{"compound": "B2PAs", "space_group": "Pmc2_1", "system": "-1.2% isotropic strain within the (001) plane", "method": "DFT (PBEsol)", "volume per atom [Å³ per atom]": 12}
{"compound": "MgZn3Se2Te2", "space_group": "Amm2", "method": "r2SCAN meta-GGA", "calculated energy band gap [eV]": 1.6}
{"compound": "MgAl2GeN4", "space_group": "I-42m", "system": "-1.5% isotropic strain within the (100) plane", "method": "HSE06 hybrid DFT", "calculated minimum direct band gap [eV]": 4.685}
{"compound": "Sn6SiO8", "space_group": "F-43m", "method": "r2SCAN meta-GGA", "lowest zone-center optical phonon frequency (negative if imaginary) [cm^-1]": -88.94, "mean high-frequency relative permittivity": 5.019, "double refraction (ne − no)": 0.000}
{"compound": "monoclinic Li2CO3", "method": "r2SCAN meta-GGA", "remark": "without LO-TO splitting", "ω_max(Γ) [cm^-1]": 1490, "expt.": "highest zone-centre phonon = 1468 cm⁻¹ (powder, ATR infrared spectroscopy)"}
{"compound": "ScPtCo2", "space_group": "P4/mmm", "system": "10 GPa", "method": "HSE06 hybrid DFT", "N(E) within ~0.2 eV of EF [states/eV per atom]": 0.238, "spin polarization near the Fermi level [%]": -47.35, "largest on-site spin moment [μ_B]": 1.776}
{"compound": "Co2WAl", "space_group": "P4/mmm", "method": "r2SCAN meta-GGA", "N(E) within ~0.2 eV of EF [states/eV per atom]": 0.376, "⟨vF⟩ [10⁵ m/s]": 4.557, "arithmetic mean of the Voigt and Reuss shear moduli [GPa]": 153.6, "VRH Young's modulus [GPa]": 382.8, "C11 [GPa]": 490.3, "C12 [GPa]": 120.2}
{"compound": "Ga5PAs2Sb2", "space_group": "R3m", "method": "DFT (PBEsol)", "volume per atom [Å³ per atom]": 24}
{"compound": "ZrTaNiSi3", "space_group": "Amm2", "method": "r2SCAN meta-GGA", "N(E) within ~0.2 eV of EF [states/eV per atom]": 0.492}
{"compound": "La4Sc", "space_group": "R-3m", "system": "1 GPa", "method": "r2SCAN meta-GGA", "remark": "without LO-TO splitting", "ω_max(Γ) [cm^-1]": 151}
{"compound": "Ta2NbVS8", "space_group": "Pmm2", "method": "PBEsol+DMFT", "max. long-lived d moment (PM state) [μ_B]": 0.908, "maximum short-time (τ = 0) d-shell moment [μ_B]": 1.950, "mass enhancement m*/m": 1.471}
{"compound": "RbCu3Se2", "space_group": "P-3m1", "method": "mBJ", "calculated minimum direct band gap [eV]": 2.189}
{"compound": "CaSnSe2", "space_group": "R-3m", "system": "on the lattice of SrSnSe2", "method": "GW (G0W0@r2SCAN)", "calculated energy band gap [eV]": 1.7}
{"compound": "Mg2Cd4S3Se3", "space_group": "P3m1", "system": "+1% biaxial strain in the (0001) plane", "method": "r2SCAN0", "calculated minimum direct band gap [eV]": 3.006}
{"compound": "WMoRhCu", "space_group": "Pmmm", "method": "DFT (PBEsol)", "bulk modulus [GPa]": 271}
{"compound": "ellisite (Tl3AsS3)", "method": "DFT (PBEsol)", "lowest zone-center optical phonon frequency (negative if imaginary) [cm^-1]": 24.75}
{"compound": "SnPbScI7", "space_group": "Cm", "method": "rev-vdW-DF2", "ΔEf [eV per atom]": -1.2}
{"compound": "CoPt4", "space_group": "I4/m", "method": "r2SCAN+SOC", "N(E) within ~0.4 eV of EF [states/eV per atom]": 1.000, "largest on-site spin moment [μ_B]": 2.219, "largest orbital moment magnitude on any atom [μ_B]": 0.053}
{"compound": "Pt5Sn2", "space_group": "P4/mmm", "method": "r2SCAN meta-GGA", "N(E) within ~0.2 eV of EF [states/eV per atom]": 0.195}
{"compound": "W3MoS2Se6", "space_group": "P3m1", "system": "+0.75% isotropic strain within the (0001) plane", "method": "HSE06+D3(BJ)", "calculated minimum direct band gap [eV]": 1.148, "strain energy [meV/atom]": 1.842, "⟨σ∥⟩ (tension positive) [GPa]": 2.121}
{"compound": "Y4AsS3", "space_group": "I4/mmm", "method": "HSE06 hybrid DFT", "volume per atom [Å³ per atom]": 22}
{"compound": "BaTi2Ir2", "space_group": "I4/mmm", "method": "DFT (PBEsol)", "remark": "without LO-TO splitting", "ω_max(Γ) [cm^-1]": 290}
{"compound": "WPt3Zn2", "space_group": "P4/mmm", "method": "HSEsol", "C33 [GPa]": 317.6, "C44 [GPa]": 102.0, "Poisson's ratio (Hill)": 0.305, "polycrystalline longitudinal sound velocity [km s⁻¹]": 4.593, "transverse elastic wave velocity in the polycrystal [km s⁻¹]": 2.432, "θD^el [K]": 333.8}
{"compound": "ScHfTaO6", "space_group": "P4_2nm", "system": "uniaxial strain ∥ [100]: +4.5%", "method": "MACE-MPA-0+D3(BJ) (machine-learned potential)", "volume per atom [Å³ per atom]": 12}